Simulation summary

HSE06 run on orthorhombic Li2(ClO2)(ClO4) (Pmn21) finished: computed least direct gap = 5.26 eV
PBE run on Ti3SnV2S4 (P-6m2) finished: shear modulus = 85 GPa, Young's modulus = 209 GPa
r2SCAN run on cubic PtGeTe (P213) finished: net moment = 0.0 μB per atom
r2SCAN run on tetragonal CuPtO2 (I4122) finished: net moment = 0.0 μB per atom
r2SCANh run on monoclinic Fe2O3 (C2/m) finished: volume = 11 Å³ per atom [observed: Fe2O3 (R-3c): volume = 10.06 Å³/atom (diffraction)]
r2SCAN+U run on forsterite (Mg2SiO4) (Pnma), no spin finished: density = 3.23 g/cm³ [observed: Mg2SiO4 (Pnma): density = 3.2 g/cm³ (theoretical density)]
r2SCAN+rVV10 run on rhombohedral ZnZr2N2Cl4 (R-3m) finished: volume = 19 Å³ per atom
r2SCAN+rVV10 run on rhombohedral GeI2 (R-3m) finished: volume = 36 Å³ per atom [observed: GeI2 (P-6m2): volume = 32.94 Å³/atom (diffraction)]
PBE run on gamma-CsPbI3 (Pnma) finished: volume = 48 Å³ per atom [observed: volume = 44.39 Å³/atom (293 K, diffraction)]
r2SCAN+rVV10 run on trigonal Mg2MnC2 (P-3m1) finished: largest atomic moment = 2.53 μB, magnetisation = 0.40 T, size of the spin polarisation at Fermi level = 6 %, lead of parallel spins over the best other order = 17 meV per magnetic atom
r2SCAN+rVV10 run on Cr2I3Cl3 (P1) finished: volume = 29 Å³ per atom
r2SCAN+rVV10 run on Ac6IrI10 (P-1) finished: density = 6.06 g/cm³, energy above competing phases = 34 meV/atom, cohesive energy = 4.21 eV/atom
r2SCAN+rVV10 run on monoclinic TiOF (P21/m) finished: shear modulus = 48 GPa, Young's modulus = 118 GPa
r2SCAN+rVV10 run on rhombohedral KAgPdBr6 (R3) finished: net moment = 0.0 μB per atom
PBE run on trigonal PbSnF4 (P3121) finished: net moment = 0.0 μB per atom
PBE run on orthorhombic BaMgIn (Pnma) finished: computed band gap = 0.0 eV
r2SCAN run on cubic BeThO3 (Pm-3m) finished: energy of formation = -3.3 eV per atom
r2SCAN+D3 run on demicheleite-(Cl) (BiSCl) finished: energy of formation = -0.8 eV per atom [observed: formation enthalpy = -208 kJ/mol (give or take 0.023, at 298 K, from decomposition pressures)]
PBE run on tetragonal CeCo2Ge2 (I4/mmm) finished: volume = 17 Å³ per atom
r2SCAN+rVV10 run on orthorhombic TlAuS (Cmcm) finished: volume = 26 Å³ per atom
HSE06 run on monoclinic TlAuI2 (C2/m) finished: volume = 56 Å³ per atom
HSE06 run on orthorhombic RuVO5 (Cmcm) finished: band gap by HSE06 = 1.79 eV
r2SCAN run on tetragonal CsSrTeCl (P4/nmm) finished: static permittivity = 8
PBE run on MgPt2Cu (Fm-3m) finished: energy of formation = -0.5 eV per atom
PBE run on rhombohedral BiMn3F12 (R-3) finished: volume = 17 Å³ per atom
r2SCAN+rVV10 run on rhombohedral InCl (R3) finished: volume = 28 Å³ per atom [observed: InCl (P213): volume = 29.56 Å³/atom (diffraction)]
r2SCAN run on tetragonal K2CdSn4 (I-42m) finished: net moment = 0.0 μB per atom
r2SCAN+D4 run on trigonal ordered GeTe0.25Se0.75 (P3m1) finished: volume = 25 Å³ per atom
r2SCAN+U run on LiMnTiO4 (C2/c) finished: energy of formation = -2.6 eV per atom
the learned potential PET-OMATPES (at r2SCAN's structures) run on cubic W6Ni8Be15 (Fm-3m) finished: formation energy by a learned potential = -0.299 eV per atom, height by a learned potential above the mixture, or above the other try = 80 meV per atom, pressure by a learned potential at DFT's cell = 1 GPa
r2SCAN run on tetragonal TbO(OH) (P-421m) finished: volume = 11 Å³ per atom
r2SCAN run on Fe3Ni3Ge2 (P-4m2) finished: density = 8.64 g/cm³, cohesive energy = 4.61 eV/atom, states at Fermi level = 0.523 per eV per atom